PW91 predicts that the (11-20) B2NP surface (#160) (10.1 Å thin film) (remark: doubtful: it includes the strain energy of another functional's geometry) has a surface energy of 0.43 J/m².

DFT (PBEsol) gives a two-dimensional (2D) nanosheet of GaIn5Te6 an electron affinity of 3.90 eV.

r2SCAN+rVV10 gives a neutral Se-on-Sb antisite (site 3 of 3) in GeBiSb3Se7 (#156) (36-atom simulation cell) (remark: doubtful: the moment doesn't fit the electron count, so bands are partly filled on this k-mesh) a net spin magnetic moment per cell of 0.741 μ_B and a highest spin moment of any atom of 0.041 μ_B.

hybrid DFT (HSE06) predicts that the (11-20) CuLiClBr surface (#156) (15.5 Å thin film) has a calculated bandgap energy of 3.59 eV.

DFT (PBEsol) predicts that the (1 1 0) gadolinium(III) nitride surface (#225) (10.4 Å thin film) has a work function of 2.38 eV.

DFT (PBEsol) predicts that the (001) surface of AuAg3 (Pmmn) (5.0 Å film) has a work function of 4.91 eV.

PBE+D3(BJ) predicts that a two-dimensional (2D) nanosheet of anhydrous lithium hydroxide (#129) (4 ML) has an electron affinity of 1.04 eV.

DFT (PBEsol) gives GaIn2AlN4 (#8) a me* of 0.10 m0.

Experiment gives InTe (P63/mmc) a band gap of 2.1 eV (film, 1 layer, scanning tunnelling spectroscopy). HSEsol gives a substitutional P impurity at the Te site in indium(II) telluride (#194) (1 out of 16) a calculated maximum gap around the Fermi energy of 0.606 eV and a calculated highest occupied to lowest unoccupied eigenvalue gap of 0.000 eV.

DFT (PBE) predicts that As substituting for S in a sheet of GeS (1 in 16) has a work function of 4.69 eV.

DFT (r2SCAN) predicts that the (0 1 0) AlCuAg2 surface (#8) (5.9 Å thin film) has a work function of 4.31 eV.

DFT (PBEsol) gives hexagonal Laves phase Al2Hf a DOS within ~0.4 eV of EF of 0.357 states/eV per atom.